DFT results

Mg2AgCd (#225); SevenNet-0 (machine-learned potential); formation enthalpy: -0.16 eV atom⁻¹
InAlO3 (#146); GGA-PBEsol; formation enthalpy: -2.25 eV atom⁻¹
Ag3Sb (Pmmn); SCAN (remark: doubtful: it includes the strain energy of another functional's geometry); formation enthalpy: 0.03 eV atom⁻¹ [observed: formation enthalpy = 1.13 kJ/mol (powder, EMF of galvanic cells)]
BiSbTe3 (#8), Cm order with 41% unlike pairs; PBE+D3(BJ); formation enthalpy: -0.18 eV atom⁻¹